Au3PSe4 in I-42m | PET-OMAD-S (machine-learned potential) | V/N 24 Å3/atom
Pt3AgGa2 in P4/mmm | GAM (remark: doubtful: it relaxed to a cell whose proportions differ from the given one's by over 8%) | V/N 16 Å3/atom
Fe3Cu2 in R-3m | DFT-r2SCAN (remark: not the ground state; doubtful) | V/N 12 Å3/atom
Cs2SnCl6 in I4/mmm, started as P4/mnc | HSE06@PBE | calculated electronic band gap 4.0 eV [experimental value: Cs2SnCl6 (Fm-3m): optical gap = 4.66 eV (diffuse reflectance)]
Ga2B4N5As in P3m1 | r²SCAN+rVV10 | V/N 11 Å3/atom
Li2BaNb2O7 in I4/mmm, on the lattice of Li2SrNb2O7 | WC | electron band mass 0.39 m_e
Sn7Se5Te2 in R-3m, +1.12% shear strain between [0001] and [1-100] | MACE-MPA-0 (machine-learned potential) | strain energy 0.381 meV atom⁻¹ | shear stress τ 0.376 GPa
ordered PbZnS0.5Se1.5 in R3m | DFT-HSE06 | ΔH_f -0.6 eV atom⁻¹
Pt4Mn3Fe in I4/mmm, on the lattice of Ni4Mn3Fe | DFT-PBEsol | C13 427.7 GPa | C33 582.9 GPa | C44 294.4 GPa | maximum site-projected spin moment 2.312 Bohr magnetons | Voigt-Reuss-Hill Poisson ratio ν_VRH 0.347 | longitudinal wave velocity of the polycrystalline aggregate 6.276 km s⁻¹
Pu3Al in P4mm, +3.6% biaxial strain in the (001) plane, other dimensions held | DFT-PBEsol | DOS near E_F (about ±0.4 eV) 2.724 states/eV per atom | maximum site-projected spin moment 3.951 Bohr magnetons | average in-plane normal stress (+ tensile, − compressive) 5.994 GPa
Au2Ga in Fm-3m | DFT-PBEsol (remark: without LO-TO splitting) | highest optical phonon frequency at Γ 181 cm^-1
Nb2Co8NiAl in P3m1 | DFT-r2SCAN (remark: doubtful: it includes the strain energy of another functional's geometry) | ΔH_f -0.1 eV atom⁻¹
KOsOCl4 in C2/m, -1.6% uniaxial strain along [010] | r²SCAN+D3(BJ) | DOS near E_F (about ±0.2 eV) 0.547 states/eV per atom | electron spin polarization in an energy window around E_F -71.28 % | strain energy 4.581 meV atom⁻¹ | uniaxial stress (+ tensile, − compressive) -4.199 GPa
Co4IrNiAl6 in P4mm | DFT-HSE06 (remark: doubtful: it includes the strain energy of another functional's geometry) | ΔH_f -0.7 eV atom⁻¹
1T-PdSe2, +2.4% uniaxial strain along [0001] | DFT-HSE06 | DOS near E_F (about ±0.2 eV) 0.289 states/eV per atom | average band velocity magnitude at E_F 4.604 10⁵ m/s
BaSnSb2O8 in C2/m | DFT-PBEsol | ΔH_f -1.7 eV atom⁻¹
rhombohedral Al4C3, +1.2% shear strain between [1-100] and [11-20] | DFT-PBEsol (remark: doubtful) | electron band mass 0.34 m_e
VCo2Sn in Fm-3m | DFT-PBEsol | DOS near E_F (about ±0.2 eV) 1.158 states/eV per atom | average band velocity magnitude at E_F 1.510 10⁵ m/s | electron spin polarization in an energy window around E_F 50.39 % | G_VRH 71.95 GPa | Hill-averaged Young's modulus 192.5 GPa | C11 251.7 GPa
B27-TiB, +1.2% biaxial strain in the (010) plane | DFT-r2SCAN | largest Ti–ligand distance in the first coordination shell 2.588 Å | strain component in the direction normal to (010) -0.302 %
Sr2Cu2ZnO2Se2 in I4/mmm | DFT (LDA) | ΔH_f -1.7 eV atom⁻¹
bcc W, -1.5% uniaxial strain along [111] | DFT-PBEsol | V/N 16 Å3/atom [experimental value: unstrained W (Im-3m): volume = 15.85 Å³/atom (298 K, diffraction)]
ordered Ga0.5Al0.5As0.25Sb0.75 in Fmm2, Amm2 order | r²SCAN50 | calculated electronic band gap 3.0 eV
ordered Mg0.5Hg0.5GeAs2 in I-4 | GAM | V/N 27 Å3/atom
LiRuPb2O6 in I4/m | DFT-r2SCAN | DOS near E_F (about ±0.2 eV) 0.348 states/eV per atom
ordered PtGe0.5Sn0.5 in Fdd2 | MACE-MPA-0 (machine-learned potential) | ΔH_f -0.5 eV atom⁻¹
CrTi2HfC2N2 in Cm, Cm order with 29% unlike pairs | DFT-r2SCAN | ΔH_f -1.2 eV atom⁻¹
MoIr3Si5 in P3m1 | DFT (LDA) (remark: doubtful: it includes the strain energy of another functional's geometry) | ΔH_f -0.5 eV atom⁻¹
Mg7MnO8 in P4/mmm | DFT-HSE06 | R(589 nm) 6.150 % | refractive index at 589 nm 1.659 | imaginary part of the refractive index at 589 nm 0.000 | refractive index at 193 nm 1.877 | imaginary part of the refractive index at 193 nm 0.035
YbPd5Al2 in I4/mmm | DFT-PBEsol | bulk modulus K 145 GPa
P3Cl14Br in I4/m | DFT-PBEsol | calculated electronic band gap 1.9 eV
Mo2S2SeTe, sheet, +1.6% biaxial strain in its plane | DFT-r2SCAN | harmonic mean of the directional hole effective masses 2.816 m_e | strain energy 6.620 meV atom⁻¹ | average in-plane stress σ_2D (+ tensile, − compressive) 2.173 N/m
YIrAl in P-62m | PET-OMat-S (machine-learned potential) (remark: without LO-TO splitting) | highest optical phonon frequency at Γ 322 cm^-1